Calculated properties

## perovskite CoKF3 (Pm-3m, cubic)
DFT (r2SCAN) results
cohesive energy per atom: 4.25 eV per atom

## rock salt CrN (Fm-3m, cubic)
LAK results
remark: in its own antiferromagnetic order
net spin moment: 0.00 Bohr magnetons per atom

## SrCd2Sb2 (P-3m1)
DFT (r2SCAN) results
cohesive energy per atom: 2.45 eV per atom

## B1 DyAs
BLYP results
ΔHf: -1.53 eV per atom
measured: formation enthalpy -78.1 kcal/mol (NaCl structure)

## CaB6 (Pm-3m, cubic)
DFT-LDA results
ΔHf: -0.41 eV per atom
measured: formation enthalpy -28.6 kcal/mol (298 K)

## WLi2O4 (R-3, rhombohedral)
DFT (PBEsol) results
average volume per atom: 13.6 Å³ per atom
measured: volume 13.61 Å³/atom (diffraction)

## VCsO3 (Pbcm, orthorhombic)
DFT (r2SCAN) results
unit-cell edge length a: 5.480 Å
unit-cell edge length b: 12.338 Å
cell parameter along the c axis: 5.795 Å
measured: a = 5.393, b = 12.249, c = 5.786 Å (diffraction, on the paper's own axes)

## half-Heusler SnIrMn
rev-vdW-DF2 results
average volume per atom: 19.0 Å³ per atom
measured: volume 19.69 Å³/atom (diffraction)

## Heusler AlTiCo2 (Fm-3m, cubic)
HSEsol results
unit-cell edge length a: 5.811 Å
measured: a = 5.846 Å (L21 Heusler, polycrystal, X-ray Debye-Scherrer)

## rock-salt VO (Fm-3m)
DFT (r2SCAN) results
average volume per atom: 9.8 Å³ per atom
measured: volume 8.57 Å³/atom (diffraction)

## skutterudite RhAs3
vdW-DF2 results
elastic stiffness constant C33: 166 GPa
elastic stiffness constant C44: 55.8 GPa
elastic stiffness constant C66: 55.8 GPa

## AgVO2(IO3)2 (Pccn), on the r2SCAN structure
mTASK results
calculated minimum direct band gap: 1.64 eV

## orthorhombic NiSi (Pnma, orthorhombic)
DFT (r2SCAN) results
effective isotropic shear modulus μ: 90.2 GPa
Young's modulus of a randomly oriented polycrystal: 232 GPa
ν (polycrystalline): 0.289
elastic stiffness constant C11: 298 GPa
elastic stiffness constant C12: 177 GPa
elastic stiffness constant C13: 99.9 GPa
measured: NiSi (Pnma): Young's modulus 132 GPa (average in polycrystalline thin film)

## 3C-Ag
r2SCAN+D4 results
bulk elastic modulus: 110 GPa
measured: bulk modulus 100.7 GPa (300 K)

## Sn3Zr5 (P6_3/mcm, hexagonal)
BEEF-vdW, with its ensemble's spread results
ΔHf: -0.53 eV per atom
measured: formation enthalpy -570 kJ/mol

## monoclinic CuO (C2/c, monoclinic)
r2SCAN+rVV10 results
calculated minimum direct band gap: 0.82 eV